compound  space group  method  remark  result  measured
baddeleyite TiO$_{2}$  -  hybrid DFT (HSE06)  -  high-frequency dielectric constant ε$_{∞}$ 6.08; refractive index n 2.47; birefringence Δn 0.107; reflectance in the transparent region below the gap 0.179; electronic polarizability volume 4.36 Å³ per formula unit  TiO2 (phase not stated): refractive index = 2.9 (at 488 nm, 298 K); TiO2 (rutile, P42/mnm): electronic permittivity = 7, size of the birefringence = 0.287 (mean value)
Co$_{2}$GeF$_{8}$  P$\bar{1}$, triclinic  r2SCAN+U and HSE06  -  high-frequency dielectric constant ε$_{∞}$ 2.30; lattice contribution to the permittivity ε$_{latt}$ 3.99; refractive index n 1.52; birefringence Δn 0.019; reflectance in the transparent region below the gap 0.042; electronic polarizability volume 9.16 Å³ per formula unit  -
BaTi$_{5}$O$_{11}$  P2$_{1}$/c, monoclinic  hybrid DFT (HSE06)  -  high-frequency dielectric constant ε$_{∞}$ 4.91; refractive index n 2.22; birefringence Δn 0.064; reflectance in the transparent region below the gap 0.143; electronic polarizability volume 27.2 Å³ per formula unit  -
beta-NaCaAlF$_{6}$  -  DFT (r2SCAN)  -  high-frequency dielectric constant ε$_{∞}$ 1.91; lattice contribution to the permittivity ε$_{latt}$ 3.93; refractive index n 1.38; birefringence Δn 0.001; reflectance in the transparent region below the gap 0.026; electronic polarizability volume 6.45 Å³ per formula unit  -
InSe$_{3}$  P1, triclinic  hybrid DFT (HSE06)  -  high-frequency dielectric constant ε$_{∞}$ 7.68; refractive index n 2.77; birefringence Δn 0.377; reflectance in the transparent region below the gap 0.221; electronic polarizability volume 18.9 Å³ per formula unit  -
Zn$_{2}$Fe$_{3}$RhO$_{8}$  R$\bar{3}$m, rhombohedral  r2SCAN+U and HSE06  -  high-frequency dielectric constant ε$_{∞}$ 5.01; lattice contribution to the permittivity ε$_{latt}$ 9.35; refractive index n 2.24; birefringence Δn 0.105; reflectance in the transparent region below the gap 0.146; electronic polarizability volume 20.7 Å³ per formula unit  -
Na$_{6}$(PO$_{4}$)$_{2}$·H$_{2}$O  C2/c, monoclinic  DFT (r2SCAN)  -  high-frequency dielectric constant ε$_{∞}$ 2.30; lattice contribution to the permittivity ε$_{latt}$ 5.27; refractive index n 1.52; birefringence Δn 0.028; reflectance in the transparent region below the gap 0.042; electronic polarizability volume 15.3 Å³ per formula unit  Na6(PO4)2(H2O)1 (phase not stated): refractive index = 1.525 (at 589 nm, along c)
InF$_{3}$  Pm$\bar{3}$m, cubic  DFT (r2SCAN)  -  high-frequency dielectric constant ε$_{∞}$ 2.02; lattice contribution to the permittivity ε$_{latt}$ 3.40; refractive index n 1.42; birefringence Δn 0.000; reflectance in the transparent region below the gap 0.030; electronic polarizability volume 4.29 Å³ per formula unit  InF3 (R-3c): refractive index = 1.453 (at 589 nm)
C4H10Hg2O6P2  P21/c  r2SCAN and r2SCAN+rVV10  -  high-frequency dielectric constant ε$_{∞}$ 3.14; lattice contribution to the permittivity ε$_{latt}$ 2.93; refractive index n 1.77; birefringence Δn 0.175; reflectance in the transparent region below the gap 0.078; electronic polarizability volume 24.5 Å³ per formula unit  -
Sb$_{5}$O$_{6}$(PO$_{4}$)  P2$_{1}$2$_{1}$2$_{1}$, orthorhombic  hybrid DFT (HSE06)  -  high-frequency dielectric constant ε$_{∞}$ 4.25; refractive index n 2.06; birefringence Δn 0.103; reflectance in the transparent region below the gap 0.120; electronic polarizability volume 30.5 Å³ per formula unit  -
SrGaSbO  P6$_{3}$mc, hexagonal  hybrid DFT (HSE06)  -  high-frequency dielectric constant ε$_{∞}$ 7.72; refractive index n 2.78; birefringence Δn 0.784; reflectance in the transparent region below the gap 0.222; electronic polarizability volume 15.7 Å³ per formula unit  -
Pr$_{3}$Si$_{2}$O$_{7}$Cl$_{3}$  P2$_{1}$, monoclinic  DFT (r2SCAN)  -  high-frequency dielectric constant ε$_{∞}$ 3.57; lattice contribution to the permittivity ε$_{latt}$ 8.96; refractive index n 1.89; birefringence Δn 0.034; reflectance in the transparent region below the gap 0.095; electronic polarizability volume 26.5 Å³ per formula unit  -
Tb$_{2}$O$_{3}$  C2/m, monoclinic  DFT (r2SCAN)  -  high-frequency dielectric constant ε$_{∞}$ 4.13; lattice contribution to the permittivity ε$_{latt}$ 17.9; refractive index n 2.03; birefringence Δn 0.042; reflectance in the transparent region below the gap 0.116; electronic polarizability volume 8.51 Å³ per formula unit  Tb2O3 (Ia-3): refractive index = 1.964 (at 589 nm); Tb2O3 (cubic C-type, Ia-3): electronic permittivity = 4.5
TbCs3F6  Fm-3m  DFT (r2SCAN)  has imaginary modes  high-frequency dielectric constant ε$_{∞}$ 2.12; refractive index n 1.46; birefringence Δn 0.000; reflectance in the transparent region below the gap 0.034; electronic polarizability volume 16.0 Å³ per formula unit; ω$_{LO}$,max 445 1/cm  -
Ge$_{3}$F$_{8}$  P2$_{1}$/c, monoclinic  r2SCAN and r2SCAN+rVV10  -  high-frequency dielectric constant ε$_{∞}$ 2.75; lattice contribution to the permittivity ε$_{latt}$ 16.5; refractive index n 1.66; birefringence Δn 0.071; reflectance in the transparent region below the gap 0.061; electronic polarizability volume 12.6 Å³ per formula unit  -
La$_{2}$FeGaO$_{6}$  P2$_{1}$/c, monoclinic  r2SCAN+U and HSE06  -  high-frequency dielectric constant ε$_{∞}$ 4.74; lattice contribution to the permittivity ε$_{latt}$ 24.5; refractive index n 2.18; birefringence Δn 0.033; reflectance in the transparent region below the gap 0.137; electronic polarizability volume 16.0 Å³ per formula unit  -
GaAl$_{3}$N$_{4}$  Pmn2$_{1}$, orthorhombic  DFT (r2SCAN)  -  high-frequency dielectric constant ε$_{∞}$ 4.47; lattice contribution to the permittivity ε$_{latt}$ 4.09; refractive index n 2.11; birefringence Δn 0.042; reflectance in the transparent region below the gap 0.128; electronic polarizability volume 10.9 Å³ per formula unit  -
chalcopyrite MgSiP$_{2}$  -  DFT (r2SCAN)  -  high-frequency dielectric constant ε$_{∞}$ 7.72; lattice contribution to the permittivity ε$_{latt}$ 2.38; refractive index n 2.78; birefringence Δn 0.054; reflectance in the transparent region below the gap 0.221; electronic polarizability volume 13.8 Å³ per formula unit  electronic permittivity = 7.423 (single crystal, in the basal plane, ellipsometry)
Bi$_{3}$TaO$_{7}$  C222$_{1}$, orthorhombic  DFT (r2SCAN)  has imaginary modes  high-frequency dielectric constant ε$_{∞}$ 6.01; refractive index n 2.45; birefringence Δn 0.050; reflectance in the transparent region below the gap 0.177; electronic polarizability volume 24.5 Å³ per formula unit; ω$_{LO}$,max 861 1/cm  -
YCrO$_{4}$  I4$_{1}$/a, tetragonal  hybrid DFT (HSE06)  -  high-frequency dielectric constant ε$_{∞}$ 4.63; refractive index n 2.15; birefringence Δn 0.068; reflectance in the transparent region below the gap 0.133; electronic polarizability volume 9.20 Å³ per formula unit  -
NASICON-type BaZr$_{4}$(PO$_{4}$)$_{6}$  -  DFT (r2SCAN)  -  high-frequency dielectric constant ε$_{∞}$ 2.90; lattice contribution to the permittivity ε$_{latt}$ 8.23; refractive index n 1.70; birefringence Δn 0.024; reflectance in the transparent region below the gap 0.068; electronic polarizability volume 48.4 Å³ per formula unit  -
Zn$_{2}$AlCr$_{3}$S$_{8}$  R$\bar{3}$m, rhombohedral  r2SCAN and HSE06  -  high-frequency dielectric constant ε$_{∞}$ 6.99; lattice contribution to the permittivity ε$_{latt}$ 3.27; refractive index n 2.64; birefringence Δn 0.078; reflectance in the transparent region below the gap 0.204; electronic polarizability volume 39.8 Å³ per formula unit  -
DySI  Pmmn, orthorhombic  r2SCAN and r2SCAN+rVV10  -  high-frequency dielectric constant ε$_{∞}$ 4.60; lattice contribution to the permittivity ε$_{latt}$ 4.56; refractive index n 2.14; birefringence Δn 0.223; reflectance in the transparent region below the gap 0.132; electronic polarizability volume 13.2 Å³ per formula unit  -
tetragonal SrC$_{2}$  -  DFT (r2SCAN)  -  high-frequency dielectric constant ε$_{∞}$ 3.36; lattice contribution to the permittivity ε$_{latt}$ 5.63; refractive index n 1.83; birefringence Δn 0.182; reflectance in the transparent region below the gap 0.087; electronic polarizability volume 6.02 Å³ per formula unit  -